DFT results

r2SCAN+SOC gives Ni7PtSn8 (P-3m1) (-0.75% uniaxial strain along [1-100]) a mean density of states in a window of roughly ±0.4 eV centred on EF of 0.440 states/eV per atom.
BEEF-vdW gives Ge1 Nb1 O4 (Cmmm) (-2% (001) biaxial strain) a mean density of states in a window of roughly ±0.2 eV centred on EF of 0.242 states/eV per atom, an E_strained − E_unstrained of 11.33 meV atom⁻¹ and a mean in-plane normal stress in the tension-positive convention of -8.168 GPa.
mBEEF predicts that Cd1 K1 O2 Rb1 (I4mm) (+3% (001) biaxial strain) has an E_strained − E_unstrained of 4.639 meV atom⁻¹ and a mean in-plane normal stress in the tension-positive convention of 1.098 GPa.
AM05 predicts that LuY5Bi6 (C2/m) has a mean density of states in a window of roughly ±0.4 eV centred on EF of 0.174 states/eV per atom.
DFT (PBEsol) gives SrP6 (Pm-3m) a formation energy of 0.45 eV/atom.
PBEsol+SOC predicts that Cl1 H1 Ni1 O1 (Cm) (parallel spins) has a maximum site-projected spin moment of 1.500 μ_B and a max. abs. orbital moment on a single atom of 0.133 μ_B.
TPSS gives Lu1 Na1 Te2 (P-6m2) (remark: doubtful: it includes the strain energy of another functional's geometry) a total energy with respect to the P63/mmc-ordered phase of 254.7 meV atom⁻¹.
Experiment gives GaP0.6As0.4 (alloy, F-43m) a band gap of 2.1 eV (300 K). HSE06 hybrid DFT predicts that ordered GaP0.6As0.4 (C2) has a calculated band gap Eg of 2.18 eV.
DFT (PBEsol) predicts that SiGeS4 (I-4) (-2% biaxial strain in the (100) plane) has a cell volume per atom of 21.8 Å^3/atom.
DFT (PBEsol) predicts that Ir1 Sr2 (Fm-3m) has a mean density of states in a window of roughly ±0.2 eV centred on EF of 0.876 states/eV per atom and an average vF of 3.631 10⁵ m/s.
r2SCAN meta-GGA gives As1 Ca1 Cu2 Sb1 (P3m1) a cell volume per atom of 21.2 Å^3/atom.
PET-OMat-S (machine-learned potential) predicts that TiTaIrNi5 (Pmm2) has a minimum optical phonon frequency ω_min at the Γ point (imaginary modes negative) of 117.8 cm⁻¹.
HSE06 hybrid DFT predicts that B4 Ca2 Ga1 O14 Sc3 (R3) (with the lattice vectors of Ca2Al3GaB4O14) has a calculated band gap Eg of 6.49 eV.
DFT (PBEsol) gives Ni3 Pt5 (Cmmm) (spin-paired calculation) an a-axis lattice constant of 7.366 Å, a b lattice parameter of 7.668 Å, a unit-cell edge length c of 3.788 Å, a ρ of 17.88 g/cm³ and a mean nearest-neighbour distance of 2.610 Å.
SCAN+rVV10 predicts that Sr8SnPbO12 (R-3) (+2% uniaxial strain along [11-20]) has a threshold energy for strong absorption (10 per micrometer) of 3.425 eV, a spectral reflectance at 589 nm of 12.03 %, a n at 589 nm of 2.062, a 589 nm extinction coefficient of 0.000, a n at 193 nm of 1.965 and a 193 nm extinction coefficient of 0.909.
PET-OMat-S (machine-learned potential) predicts that As1 Mn1 Mo1 (P42/mmc) has a total energy with respect to the F-43m-ordered phase of 179.3 meV atom⁻¹.